At the LC-ωPBE level, Cl1 Lu1 O4 Sb2 (space group P4/mmm) shows a calculated direct band gap of 6.985 eV.

At the M08-SO level, CuIn2AsTe2 (space group I-4m2) shows a calculated direct band gap of 1.762 eV.

According to DFT-HSE06, ScInN$_2$ (space group Pmmn) (at 6 GPa) has a calculated direct band gap of 3.242 eV.

At the WC level, SrO (space group P42/mnm) (on the lattice of BaO) shows a calculated direct band gap of 2.172 eV. In the lab, unstrained SrO (NaCl type, Fm-3m) shows a smallest direct gap of 5.79 eV (single crystal, 2 K, direct gap at X point).

According to DD-RSH-CAM, rhombohedral boron nitride (+0.75% biaxial strain in the (0001) plane) has a calculated direct band gap of 7.222 eV. As measured, BN (hexagonal (h-BN), P63/mmc) has a smallest direct gap of 6.45 eV (film, doped, 300 K, photocurrent excitation spectroscopy).

According to TASK, calcium peroxide (CaO$_2$) (space group Cmcm) (-1.5% biaxial strain in the (001) plane) has a calculated direct band gap of 4.594 eV.

At the M08-SO level, Hg$_2$Zn$_3$S$_3$Se$_2$ (space group R3m) shows a calculated direct band gap of 2.671 eV.

According to rVV10, bromine pentafluoride (BrF$_5$) (space group Cmc2$_1$) (at 1.5 GPa) has a calculated direct band gap of 2.963 eV.

At the MGGAC level, RbIrSe$_2$ (space group R3m) (on the lattice of KIrSe2) shows a calculated direct band gap of 1.999 eV.

According to TASK, wurtzite BP (space group P63mc) (-3% biaxial strain in the (0001) plane) has a calculated direct band gap of 2.691 eV. In the lab, BP (F-43m) shows a smallest direct gap of 4.25 eV (film, photo- and electroreflectance).

According to HISS, MgCu2SiSeTe3 (space group Cm) (+2.25% biaxial strain in the (001) plane) has a calculated direct band gap of 1.998 eV, a ΔE vs. the undeformed cell of 5.501 meV per atom and an average in-plane normal stress (+ tensile, − compressive) of 1.462 GPa.

According to TASK, RbCdYBr5Cl (space group P1) (+1% uniaxial strain along [001]) has a calculated direct band gap of 5.073 eV.

At the HLE16 level, Li6PO5I (space group F-43m) (on the lattice of Li6PO5Br) shows a calculated direct band gap of 6.884 eV.

According to DFT-PBEsol, In$_3$AlP$_4$ (space group P3m1) has a calculated direct band gap of 1.043 eV. Measurements on In3AlP4 (alloy, P63mc) find a band gap of 2.05 eV (nanostructure, 300 K, cathodoluminescence).

At the DFT-HSE06 level, Ga$_3$Al$_3$P$_4$As$_2$ (space group P3m1) shows a calculated direct band gap of 2.459 eV.

At the DFT-HSE06 level, CdPtH$_6$ (space group R$\bar{3}$) (on the lattice of PdPtH6) shows a calculated direct band gap of 3.403 eV.

According to N12-SX, sulfur dioxide (SO$_2$) (space group P1) has a calculated direct band gap of 4.950 eV.

At the DFT-PBEsol level, In$_3$Ga$_3$P$_4$As$_2$ (space group P3m1) (remark: doubtful: the gap is so narrow that the bands may be crossed or inverted) shows a calculated direct band gap of 0.141 eV.

At the DFT-HSE06 level, InGa$_5$P$_3$Sb$_3$ (space group P3m1) (-3% biaxial strain in the (11-20) plane, other dimensions held) shows a calculated direct band gap of 0.261 eV.

At the TPSSh level, TlGaSSe (space group P6$_3$mc) (+3.6% biaxial strain in the (0001) plane, other dimensions held) (remark: doubtful) shows a calculated direct band gap of 0.522 eV.

At the DFT-HSE06 level, CaSnTi$_2$O$_6$ (space group Amm2) shows a calculated direct band gap of 2.829 eV.

At the DFT-r2SCAN level, MgCdHgS$_3$ (space group Imm2) shows a calculated direct band gap of 1.444 eV.

According to evGW0@PBEsol, RbC (space group P$\bar{6}$2m) has a calculated direct band gap of 5.817 eV.

According to DFT-HSE06, In$_3$Ga$_3$Sb$_2$P$_4$ (space group Cm) has a calculated direct band gap of 0.733 eV.

At the DFT-PBEsol level, HfZrSi$_2$O$_8$ (space group I$\bar{4}$) (-1.2% biaxial strain in the (001) plane) shows a calculated direct band gap of 4.611 eV.

According to OFR2, Na$_2$SnZrS$_4$ (space group P2/m) (on the lattice of Na2SnZrSe4) has a calculated direct band gap of 0.381 eV.

At the r2SCAN+SOC level, Al$_4$NP$_2$Sb (space group P$\bar{4}$m2) (+0.8% biaxial strain in the (110) plane) shows a calculated direct band gap of 0.505 eV.

According to DFT-HSE06, Al$_2$SnSe (space group I$\bar{4}$2d) (+2% biaxial strain in the (110) plane) has a calculated direct band gap of 1.438 eV.

According to DD-r2SCANH, HfZrTiO6 (space group P3m1) has a calculated direct band gap of 4.781 eV.

At the DFT-HSE06 level, CsSrCO3F (space group P-6m2) (-0.75% biaxial strain in the (11-20) plane) shows a calculated direct band gap of 6.099 eV.

According to DFT-HSE06, LiYPtSn (space group F$\bar{4}$3m) has a calculated direct band gap of 1.638 eV.

At the N12 level, Ge$_2$Sn$_4$Se$_5$Te (space group P3m1) shows a calculated direct band gap of 0.375 eV.